Crystal	Space group	Case	Functional	Volume [Å³/atom]	measured
PbPtMg<sub>2</sub>	#194	at a pressure of 0.5 GPa	PET-OMat-S (machine-learned potential)	20.9	-
Sn<sub>2</sub>Si<sub>3</sub>CGe<sub>4</sub>	#160	-	vdW-DF	24.2	-
MoMnBa<sub>2</sub>O<sub>6</sub>	#225	at a pressure of 4 GPa	SevenNet-0 (machine-learned potential)	13.9	MoMnBa2O6 (Fm-3m) at ambient pressure: volume 13.69 Å³/atom (diffraction)
RuRhCo2	Cmmm	+1.6% biaxial strain in the (001) plane	PET-OMat-S (machine-learned potential)	12.6	-
B2 LuAu	Pm-3m	+1% biaxial strain in the (001) plane	DFT (PBEsol)	21.1	unstrained LuAu (Pm-3m): volume 21.35 Å³/atom (diffraction)
MnSi	P63/mmc	-	MACE-MPA-0 (machine-learned potential)	16.7	MnSi (P213): volume 11.82 Å³/atom (diffraction)
Co<sub>2</sub>Fe	#12	ε<sub>biax</sub> = +3% in the (001) plane	MEAM (force field)	11.3	-
Cd<sub>2</sub>STe	#160	at a pressure of 1.5 GPa	Stillinger-Weber (force field)	28.3	-
CO<sub>2</sub>	#119	-	PBEsol+D3(BJ)	8.0	CO2 (Pa-3): volume 14.82 Å³/atom (150 K, diffraction)
Ge-II	-	-	PBE+D3(BJ)	18.9	Ge (Fd-3m): volume 22.63 Å³/atom (diffraction)
Ti<sub>3</sub>SiO<sub>8</sub>	#12	ε<sub>biax</sub> = +1% in the (001) plane	GFN1-xTB (tight binding)	9.0	-
In<sub>5</sub>GaN<sub>6</sub>	#38	-	PET-MAD-S 1.6 (machine-learned potential)	14.2	-